- Ta2W3Mo4 in P-3m1, no. 164: LDA (VWN) calculated energy gap 0.00 eV
- CoIr in P3m1, no. 156: PBEsol+DMFT maximum dynamically screened moment of a d shell in the paramagnetic state 0.772 Bohr magnetons, largest instantaneous d-shell magnetic moment 1.626 Bohr magnetons, quasiparticle mass enhancement factor m*/mb 1.936
- tantalum(IV) sulfide in P-6m2, no. 187, fixed TaSe2 cell: r2SCAN+D3(BJ) density of states N(E) averaged over approximately EF ± 0.4 eV 0.654 states/eV per atom
- Pt2Ni3Pb4 in P3m1, no. 156, at a pressure of 9 GPa: PBEsol density of states N(E) averaged over approximately EF ± 0.2 eV 0.477 states/eV per atom
- TaNiGa in Cmcm, no. 63: PBEsol density of states N(E) averaged over approximately EF ± 0.2 eV 0.430 states/eV per atom, energy relative to the F-43m phase 40.28 meV/atom
- HfFeH in Pmma, no. 51: SOGGA net magnetic moment μ 0.31 μB per atom
- CsAlS2 in R-3m, no. 166: r2SCAN calculated energy gap 2.35 eV
- Ag3POS3 in Cm, no. 8, fixed Ag3POSe3 cell: HSE06 average distance from each atom to its closest neighbor 2.113 angstrom, average S-site bond length (first coordination sphere) 2.334 angstrom
- Ge5Si4C in Imm2, no. 44, at a pressure of 5 GPa: GFN1-xTB (tight binding) volume per atom 19.6 Å³/atom
- RbMnC3N3 in Fm-3m, no. 225: PBEsol volume per atom 15.3 Å³/atom; vs measured: RbMnC3N3 (P21/c): volume = 17.48 Å³/atom (293 K, diffraction)
- orthorhombic strontium zirconium oxide in Pnma, no. 62, +1% (100) biaxial strain: rigid-ion Morse (force field) volume per atom 14.2 Å³/atom; vs measured: unstrained SrZrO3 (Pnma): volume = 13.79 Å³/atom (diffraction)
- CeAgAuGa2 in P4/nmm, no. 129: r2SCAN (remark: doubtful) formation enthalpy -0.52 eV atom⁻¹
- Zn3HfSe2Br6 in P21/c: PET-OMat-S (machine-learned potential) lowest ω_opt(Γ) (< 0 if imaginary) -37.99 cm⁻¹
- In2Ga2BAs5 in R3m: PBEsol volume per atom 23.0 Å³/atom
- βII-lithium manganese orthosilicate: PBE+U largest on-site spin moment 4.590 Bohr magnetons
- tetraiodomethane in I-42m, no. 121: HSE06+D3 calculated energy gap 2.17 eV
- CdSnCl6 in P312, no. 149: WC formation enthalpy -0.98 eV atom⁻¹
- Ti2NbCoSi4 in Pmmm, no. 47: PBEsol formation enthalpy -0.47 eV atom⁻¹
- Eu2MgZnAl6 in C222, no. 21: PBEsol density of states N(E) averaged over approximately EF ± 0.2 eV 0.886 states/eV per atom, degree of spin polarisation around EF 71.16 %, largest on-site spin moment 6.792 Bohr magnetons
- SbIr7 in Fm-3m, no. 225: PBEsol density of states N(E) averaged over approximately EF ± 0.4 eV 0.744 states/eV per atom, Hill shear modulus 179.4 GPa, Young's modulus E in the Hill approximation 456.8 GPa, elastic modulus C11 518.3 GPa, elastic modulus C12 243.5 GPa, elastic modulus C44 212.8 GPa
- VCuCd2 in P4/mmm, no. 123: PBEsol reflectivity R(λ = 589 nm) 60.78 %, real refractive index (589 nm) 3.650, extinction coefficient κ (λ = 589 nm) 3.950, real refractive index (193 nm) 0.907, extinction coefficient κ (λ = 193 nm) 1.991
- TiIrCuAl5 in P3m1, no. 156: LDA density of states N(E) averaged over approximately EF ± 0.2 eV 0.388 states/eV per atom
- PdCo4Ag in F-43m, no. 216: SevenNet-l3i5 (machine-learned potential) lowest ω_opt(Γ) (< 0 if imaginary) 99.72 cm⁻¹
- tellurium(VI) oxide in P6322, no. 182: TASK median energy of optical transitions 9.570 eV